Calculated properties

crystal & symmetry & case & functional & remark & result & expt. \\
\hline
Cu2PbTiO4 & I-4m2 & external pressure of 5 GPa & PBEsol & - & calculated E_gap 0.00 eV & - \\
Sc2ZrNbAg4 & Pmm2 & - & PET-OMat-S (machine-learned potential) & - & cell volume per atom 19.5 Å³/atom & - \\
Cu2As2O7 (copper pyroarsenate) & C2 & (100) in-plane biaxial strain of +2% & PBE & not the ground state & length of lattice vector a 7.592 angstrom; unit-cell edge length b 8.515 angstrom; lattice parameter c 5.125 angstrom; theoretical density 4.297 g cm⁻³; avg. NN distance r_NN 1.749 angstrom; shortest As nearest-neighbour distance 1.685 angstrom & unstrained Cu2As2O7 (monoclinic): density 4.67 g/cm³ \\
SrPbTi2O6 & Fm-3m & - & HSE06 & - & calculated E_gap 3.21 eV & Pb0.5Sr0.5TiO3 (alloy): optical gap 3.55 eV (film) \\
ordered W0.5Mo0.5Pt & Pmm2 & - & MACE-MPA-0 (machine-learned potential) & - & bulk modulus 311 GPa & - \\
GaAl5P3As3 & P3m1 & (0001) biaxial strain, ε_∥ = +2%, ε_⊥ = 0 & r2SCAN & without LO-TO splitting & highest Γ-point phonon frequency 451 cm^-1 & - \\
CuCo2Pd & P4mm & - & LDA & - & cell volume per atom 11.4 Å³/atom & - \\
Hf2GeSi3 & C2 & - & PBEsol & - & cell volume per atom 16.2 Å³/atom & - \\
Zn4Se3Te & Cm & - & PBE & doubtful: it includes the strain energy of another functional's geometry & formation enthalpy -0.62 eV per atom & - \\
BaTiO3 & Amm2 & - & LDA & - & cell volume per atom 12.3 Å³/atom & volume 12.87 Å³/atom (diffraction) \\
LiPtGa2 & Fm-3m & - & PBE & - & cell volume per atom 14.8 Å³/atom & volume 13.87 Å³/atom (diffraction) \\
MnS (manganese sulfide) & R-3m & - & PBEsol & - & length of lattice vector a 3.573 angstrom; lattice parameter c 8.653 angstrom; theoretical density 4.530 g cm⁻³; avg. NN distance r_NN 2.517 angstrom & MnS (α, cubic, Fm-3m): density 4 g/cm³ (298 K) \\
Pb2Mg3S4Se & Imm2 & - & PBE & - & cell volume per atom 29.1 Å³/atom & - \\
TiSi3O8 & C2/m & - & MS2 & - & calculated E_gap 2.19 eV & - \\
MgCdZn2S4 & P3m1 & -0.75% uniaxial strain along [11-20] & SevenNet-l3i5 (machine-learned potential) & - & cell volume per atom 22.3 Å³/atom & - \\
PbSc2NbO6 & R32 & - & SevenNet-l3i5 (machine-learned potential) & - & min. optical phonon freq. at Γ (imag. as negative) -223.2 cm^-1 & - \\
Pt5IrGe2Si & Pm & - & PBEsol & - & DOS within ~0.2 eV of E_F 0.434 states/eV per atom & - \\
cubic strontium titanate & Pm-3m & external pressure of 12 GPa & PBEsol & without LO-TO splitting & highest Γ-point phonon frequency 604 cm^-1 & SrTiO3 (cubic perovskite, Pm-3m) at ambient pressure: highest zone-centre phonon 544 cm⁻¹ (single crystal, 300 K, infrared ellipsometry) \\
Lu4AlNbO10 & Cc & (001) in-plane biaxial strain of +4.5% & PBE & - & electron band mass 0.49 m_e & - \\
WV3O8 & Pmmm & - & PET-OMat-S (machine-learned potential) & doubtful: it relaxed to a cell whose proportions differ from the given one's by over 8% & cell volume per atom 10.9 Å³/atom & - \\
PbTe3S & Cm & - & rev-vdW-DF2 & - & average Pb-site bond length (first coordination sphere) 3.254 angstrom & - \\
8H-silicon carbide & P6_3mc & (0001) in-plane biaxial strain of -1.5% & PBE & - & harmonic mean of the directional hole effective masses 0.724 m_e; strain energy per atom 9.626 meV atom⁻¹; avg. in-plane stress (+ = tension) -9.232 GPa & unstrained SiC (alpha, wurtzite, P63mc): hole mass 1 m_e (300 K) \\
Na2OsO4 & P-62m & (0001) in-plane biaxial strain of -2.4% & MACE-MPA-0 (machine-learned potential) & - & cell volume per atom 12.0 Å³/atom & - \\
Ru (ruthenium) & - & (0001) in-plane biaxial strain of +2.25% & GFN1-xTB (tight binding) & - & strain energy per atom 19.55 meV atom⁻¹; avg. in-plane stress (+ = tension) 8.840 GPa & - \\
InBSb2 & R3m & - & PET-OMat-S (machine-learned potential) & without LO-TO splitting & highest Γ-point phonon frequency 492 cm^-1 & - \\
CsGeI2Br & Pmmm & (001) in-plane biaxial strain of +0.8% & SevenNet-0 (machine-learned potential) & - & strain energy per atom 0.554 meV atom⁻¹; avg. in-plane stress (+ = tension) 0.267 GPa & - \\
ilmenite cadmium metastannate & R-3 & - & PBE0@PBE & - & calculated minimum direct band gap 3.606 eV & band gap 3.07 eV (ilmenite) \\
NaLiAg2Se2 & P4mm & - & LDA & - & cell volume per atom 18.9 Å³/atom & - \\
RuFe3C4 & R3 & - & PET-OMat-S (machine-learned potential) & - & elastic tensor component C44 100.6 GPa; Poisson's ratio ν_H in the Hill approximation 0.257; speed of sound (longitudinal, polycrystalline) 6.925 km/s; polycrystalline transverse sound velocity 3.959 km/s; Debye temperature Θ_D from the average sound velocity 632.5 K & - \\
Ca2In3As3 & P4mm & - & PET-OMat-S (machine-learned potential) & - & elastic tensor component C44 17.26 GPa; Poisson's ratio ν_H in the Hill approximation 0.319; speed of sound (longitudinal, polycrystalline) 3.021 km/s; polycrystalline transverse sound velocity 1.556 km/s; Debye temperature Θ_D from the average sound velocity 177.4 K & - \\
AlBN2 & P-3m1 & - & revPBE+D3(BJ) & doubtful: it relaxed to a cell whose proportions differ from the given one's by over 8% & harmonic mean of the directional hole effective masses 2.433 m_e & - \\
In2GaAlO6 & R3 & - & WC & doubtful: it includes the strain energy of another functional's geometry & formation enthalpy -2.03 eV per atom & - \\